ReSSe (space group No. 164) (same cell size and shape as WSSe) was studied in vdW-DF-cx, where its N(E) within ~0.2 eV of E_F equals 0.732 states/eV per atom. Within PBE, ordered AlSb0.5As0.5 (space group No. 216) (remark: doubtful: it includes the strain energy of another functional's geometry) is found to have a formation energy per atom of -0.29 eV per atom. Within r2SCAN, ordered GaP0.5As0.5 (space group No. 156) (P3m1-type order, 33% pairs of dissimilar atoms) is found to have a ρ of 4.747 g/cm³, a mean nearest-neighbour distance of 2.387 Å, an a-axis lattice constant of 3.930 Å and a c of 19.25 Å. Within PBE, Hf2TaSiO8 (space group P-4m2) (at 1.5 GPa) is found to have a N(E) within ~0.4 eV of E_F of 0.212 states/eV per atom. GaHg (space group No. 198) (uniaxially strained by -2% along [001]) was studied in PBE, where its cell volume per atom equals 23.3 Å^3/atom. Within PBEsol, Ga2AlN3 (space group P3m1) is found to have a lowest Γ-point phonon frequency excluding acoustic modes (imaginary reported as negative) of 121.5 cm⁻¹ and an ε_∞ (isotropic average) of 5.410. Within PBEsol, AgCu4NiSn2 (space group No. 38) is found to have a first-shell Ni bond distance (max.) of 2.864 Å. MnFe5 (space group No. 10) (-0.5% (010) biaxial strain) was studied in MEAM (force field), where its cell volume per atom equals 11.7 Å^3/atom. Within rigid-ion Morse (force field), ordered Mg0.5Zn0.5O (space group No. 156) (uniaxially strained by +1.5% along [0001]) is found to have an E_strained − E_unstrained of 0.625 meV atom⁻¹ and a σ (uniaxial, tension positive) of 1.198 GPa. Zn4SSe2Te (space group No. 156) was studied in LDA, where its m_e* equals 0.11 m_0. Within MACE-MPA-0 (machine-learned potential), ZrTaC2 (space group P4/mmm) is found to have a bulk modulus K of 329 GPa. Within SevenNet-0 (machine-learned potential), V6GeGa (space group No. 200) is found to have a formation energy per atom of -0.27 eV per atom. Within LDA, BaCa2Sb2 (space group P-3m1) is found to have a m_e* of 0.48 m_0. Within PBE, Na2InPb (space group No. 216) is found to have a cell volume per atom of 28.7 Å^3/atom. Within PBE, TaVNb2O10 (space group No. 1) (-3% (010) biaxial strain) is found to have a cell volume per atom of 13.4 Å^3/atom. Within PBE, HfZrNbN3 (space group No. 44) (uniaxially strained by +1% along [100]) is found to have a N(E) within ~0.2 eV of E_F of 0.313 states/eV per atom, an E_strained − E_unstrained of 1.276 meV atom⁻¹ and a σ (uniaxial, tension positive) of 3.528 GPa. As measured, WMoS2Se2 (alloy, P63/mmc) has an optical gap of 1.74 eV (nanostructure, UV-Vis absorbance). Within PBE+D3(BJ), WMoS2Se2 (space group No. 6) (-1% (001) biaxial strain) is found to have a calculated smallest direct gap of 1.112 eV. Within PBEsol, W3MoRu2 (space group Amm2) (at 16 GPa) is found to have a first-shell Ru bond distance (max.) of 2.793 Å and a volume strain ε_V of -4.537 %. Within PBEsol, LaScTa2O8 (space group No. 3) is found to have a m_e* of 2.36 m_0. SbTaO4 (space group No. 65) was studied in r2SCAN (remark: doubtful: it includes the strain energy of another functional's geometry), where its formation energy per atom equals -2.15 eV per atom. Experimentally, unstrained BaZrO3 (cubic perovskite, Pm-3m) has a smallest direct gap of 4.89 eV (UV-visible transmittance). Within GW (G₀W₀@PBE), cubic BaZrO3 (space group Pm-3m) (+2.25% shear strain between [001] and [110]) is found to have a calculated smallest direct gap of 4.722 eV. MgSr2TeO6 (space group No. 225) (same cell size and shape as MgBa2TeO6) was studied in LAK (remark: doubtful), where its hole conductivity effective mass (directional harmonic mean) equals 1.253 m_0. Al2InN3 (space group No. 139) was studied in PET-OMAD-S (machine-learned potential), where its cell volume per atom equals 9.9 Å^3/atom. CuLaNb2O7 (space group I-4m2) was studied in SevenNet-l3i5 (machine-learned potential) (remark: without LO-TO splitting), where its top zone-centre optical mode equals 766 cm⁻¹. Ni2GeSi (space group Pmc21) (-1.2% biaxial strain in the (001) plane) was studied in MACE-MPA-0 (machine-learned potential), where its cell volume per atom equals 12.7 Å^3/atom. SrCoCO2 (space group P4/mmm) was studied in PBE, where its cell volume per atom equals 11.9 Å^3/atom. Within WC, ZrSi5N8 (space group Pm) (-2.4% biaxial strain in the (100) plane, other dimensions held) is found to have a calculated energy band gap of 2.61 eV. Fe5Ni (space group No. 166) (+0.8% (11-20) biaxial strain) was studied in PBE, where its c equals 19.13 Å, its ρ equals 6.767 g/cm³, its mean nearest-neighbour distance equals 2.372 Å, its distance from nickel to the closest atom in its first coordination shell equals 2.377 Å, its first-shell Ni bond distance (max.) equals 2.393 Å and its perpendicular strain ε_⊥ along the (11-20) normal equals -1.293 %. Al4PbSi (space group No. 160) was studied in vdW-DF-cx, where its N(E) within ~0.2 eV of E_F equals 0.444 states/eV per atom. Within PBE, LaAg3Si2 (space group No. 191) is found to have a cell volume per atom of 20.0 Å^3/atom. Li2TaNbO6 (space group No. 146) (+4.5% uniaxial deformation along [1-100], cell otherwise fixed) was studied in PBEsol (remark: doubtful), where its hole conductivity effective mass (directional harmonic mean) equals 1.991 m_0. NbVN2 (space group P-6m2) was studied in PBE, where its N(E) within ~0.4 eV of E_F equals 0.178 states/eV per atom and its configurational energy (Pmm2 ordering taken as zero) equals 0.107 meV atom⁻¹.